Simulation summary

| Formula | Space group | System | Functional | Remark | Result | experiment |
|---|---|---|---|---|---|---|
| Ca11Al14O32 | C2 | Si on Al's site, site 4c at 0.02 0.13 0.29, in the growth that favours it most | r2SCAN with HSE06 band edges | - | ΔE$_{f}$(q = -1) with the Fermi energy at the VBM 6.69 eV | - |
| LiB$_{6}$C | Amm2, #38 | - | HSE06 + SOC | - | carrier concentration n = p in the undoped material at 900 K 6.3e+13 per cm³ | - |
| WRb$_{2}$O$_{4}$ | C2/m, #12 | Sr dopant on a Rb site, Wyckoff position 4i (0.34, 0, 0.26) | HSE06 hybrid DFT | - | transition level ε(0/-) measured down from the CBM 0.01 eV | - |
| Si$_{2}$BAs | I$\bar{4}$2d, #122 | - | HSE06 + SOC | - | intrinsic Seebeck coefficient at 300 K with DOS scattering 56 uV/K | - |
| ZnCoFeNb | F$\bar{4}$3m, #216 | - | r2SCAN meta-GGA | - | critical temperature for antiferromagnetic order 626 K; MFA critical temperature T$_{c}$ 820 K; magnon bandwidth W 651 meV; maximum magnon velocity v$_{max}$ 130 km/s | - |
| Pd(111)/Mo$_{2}$C(101) | - | - | r2SCAN+rVV10 | - | work of separation W$_{sep}$ 3.71 J m⁻²; W$_{adh}$ (upper limit 2 × metal surface energy) 3.58 J m⁻²; θ$_{c}$ 0 deg | - |
| Pt$_{3}$RhBa$_{8}$ | R$\bar{3}$m, #166 | - | r2SCAN+rVV10 | - | electric field gradient V$_{zz}$ at Pt -4.91 ×10²¹ V/m²; EFG asymmetry parameter η at the Pt site 0.09 | - |
| Pb2SmAl3O8 | Pn-3m, cubic | - | HSE06 hybrid DFT | 4f levels left out | calculated E$_{g}$^SOC 3.55 eV; calculated spin-orbit-corrected direct band-gap energy 3.85 eV | - |
| MnBiKCl$_{6}$ | P$\bar{3}$1c, #163 | - | r2SCAN + SOC | - | m$_{orb}$(Mn) for M ∥ c 0.005 Bohr magnetons; orbital moment μ$_{L}$ of Mn with magnetisation parallel to [1 $\bar{1}$ 0] 0.006 Bohr magnetons | - |
| cuspidine-type Ga$_{2}$Pr$_{4}$O$_{9}$ | - | antisite Pr on the Ga sublattice, 4e (0.15, 0.19, 0.62), under optimal growth conditions for forming this defect | r2SCAN with HSE06 band edges | further charges may be stable | defect formation energy at mid-gap 2.00 eV | - |
| HgCs$_{2}$F | C2/m, #12 | - | r2SCAN+rVV10 | - | electric field gradient V$_{zz}$ at Hg 15.0 ×10²¹ V/m²; EFG asymmetry parameter η at the Hg site 0.65; Hg quadrupolar coupling constant C$_{Q}$ (absolute value) 140 MHz; maximum mercury nuclear quadrupole resonance (NQR) frequency 75.0 MHz | - |
| Zr$_{5}$C$_{4}$ | R$\bar{3}$m, #166 | - | r2SCAN meta-GGA | - | free-carrier plasma frequency 2.58 eV; Fermi-surface rms average of v$_{F}$ 3.89 ×10⁵ m/s; electrical resistivity times electron MFP 30.8 ×10⁻¹⁶ Ω m²; minimum plasma energy ħω_p 1.32 eV; Drude plasma energy (maximum over directions) 3.02 eV; ρ × λ (best axis) 23.0 ×10⁻¹⁶ Ω m² | - |
| NbO$_{2}$(100)/FeSe$_{2}$(001) stack | - | - | r2SCAN+rVV10 with HSE06 band edges | - | valence band discontinuity ΔE$_{v}$ (positive if higher in NbO$_{2}$) -0.02 eV; conduction band discontinuity ΔE$_{c}$ (positive if higher in NbO$_{2}$) -0.06 eV | - |
| VHgO$_{3}$ | P$\bar{1}$, #2 | - | r2SCAN + SOC | - | intrinsic thermopower along the most conductive direction at 900 K 984 uV/K; thermoelectric power of the undoped crystal along its second-best conducting axis at 900 K -655 uV/K; intrinsic S at T = 900 K along the principal axis with the smallest σ -609 uV/K | - |
| IrPd2Pt3 | C2/m | - | r2SCAN meta-GGA | - | electric field gradient V$_{zz}$ at Ir -2.91 ×10²¹ V/m²; EFG asymmetry parameter η at the Ir site 0.04; Ir quadrupolar coupling constant C$_{Q}$ (absolute value) 57.4 MHz; maximum iridium nuclear quadrupole resonance (NQR) frequency 28.7 MHz | - |
| GaIr$_{2}$Mn$_{4}$Si | P$\bar{4}$m2, #115 | - | r2SCAN meta-GGA | - | electric field gradient V$_{zz}$ at Ir 6.10 ×10²¹ V/m²; EFG asymmetry parameter η at the Ir site 0.61; Ir quadrupolar coupling constant C$_{Q}$ (absolute value) 120 MHz; maximum iridium nuclear quadrupole resonance (NQR) frequency 63.7 MHz | - |
| IrNi$_{4}$La$_{2}$Ge$_{3}$ | P$\bar{4}$m2, #115 | Mössbauer signal from 193Ir nuclei | r2SCAN meta-GGA | - | ΔE$_{Q}$(Ir) 0.29 mm/s; electric field gradient V$_{zz}$ at Ir 1.87 ×10²¹ V/m²; EFG asymmetry parameter η at the Ir site 0.00 | - |
| Sm3Fe5O12 | Ia-3d | - | r2SCAN meta-GGA | - | magnon bandwidth W 125 meV | - |
| Cu$_{4}$RbF$_{8}$ | C2/m, #12 | - | HSE06 hybrid DFT | - | calculated energy band gap 0.18 eV | - |
| Hf2ZrIrAu2Ga3 | Amm2 | 193Ir Mössbauer spectrum | r2SCAN meta-GGA | - | ΔE$_{Q}$(Ir) -1.02 mm/s; electric field gradient V$_{zz}$ at Ir -6.60 ×10²¹ V/m²; EFG asymmetry parameter η at the Ir site 0.20 | - |
| Bi$_{6}$PbTe$_{10}$ | R$\bar{3}$m, #166 | - | r2SCAN+rVV10 | - | Pb root mean square displacement (1D RMSD) at 298 K 0.119 Å; Bi root mean square displacement (1D RMSD) at 298 K 0.117 Å; Te root mean square displacement (1D RMSD) at 298 K 0.106 Å | - |
| SrIr4P3 | P4/mmm | - | r2SCAN meta-GGA | - | Ir quadrupolar coupling constant C$_{Q}$ (absolute value) 146 MHz; maximum iridium nuclear quadrupole resonance (NQR) frequency 76.7 MHz | - |
| Pt$_{5}$RhFe$_{6}$ | Immm, #71 | - | r2SCAN + SOC | - | orbital moment μ$_{L}$ of Rh for b-axis magnetisation 0.029 Bohr magnetons; Rh orbital moment for magnetization along the a axis 0.040 Bohr magnetons | - |
| BaAu2Al2 | I4/mmm | - | r2SCAN meta-GGA | - | electric field gradient V$_{zz}$ at Au 4.13 ×10²¹ V/m²; EFG asymmetry parameter η at the Au site 0.00 | - |
| Fe$_{2}$H$_{3}$P$_{3}$O$_{9}$ | P6$_{3}$/m, #176 | for T = 600 K | r2SCAN+U | - | lattice thermal conductivity along the c axis within a single 100 nm grain 3.6 W/m·K | - |
| Al0.125Ga0.875As/In0.5Al0.5P on GaAs(110) | - | - | HSE06 + SOC | - | conduction band discontinuity ΔE$_{c}$ (positive if higher in In$_{0.5}$Al$_{0.5}$P) 0.117 eV | - |
| InNi$_{2}$MnN | P4/mmm, #123 | - | r2SCAN + SOC | - | m$_{orb}$(Mn) for M ∥ c 0.018 Bohr magnetons; Mn orbital moment for magnetization along the a axis -0.008 Bohr magnetons | - |
| InPt$_{4}$Dy | F$\bar{4}$3m, #216 | - | r2SCAN meta-GGA | - | electric field gradient V$_{zz}$ at Pt -31.2 ×10²¹ V/m²; EFG asymmetry parameter η at the Pt site 0.00 | - |
| Au$_{4}$AgPtPd$_{2}$ | P4/mmm, #123 | - | r2SCAN meta-GGA | - | electric field gradient V$_{zz}$ at Pt -3.85 ×10²¹ V/m²; EFG asymmetry parameter η at the Pt site 0.00; electric field gradient V$_{zz}$ at Au 4.11 ×10²¹ V/m²; EFG asymmetry parameter η at the Au site 0.84 | - |
| diamond cubic Si | Fd-3m | Al on Si's site next to B on Si's site | r2SCAN meta-GGA | - | binding energy of the complex (($\mathrm{Al_{Si}}$–$\mathrm{B_{Si}}$)$^{2-}$ formed from $\mathrm{Al_{Si}}^{-}$ + $\mathrm{B_{Si}}^{-}$, positive if bound) -0.25 eV | - |
| tetradymite-type Sb$_{2}$Te$_{2}$Se | - | - | revTPSS | - | V/N 30.8 Å3/atom | volume 30.32 Å³/atom (302 K, diffraction) |
| ZrAuZn | P63/mmc | 197Au Mössbauer spectrum | r2SCAN meta-GGA | - | ΔE$_{Q}$(Au) 2.96 mm/s; electric field gradient V$_{zz}$ at Au 27.9 ×10²¹ V/m²; EFG asymmetry parameter η at the Au site 0.00 | - |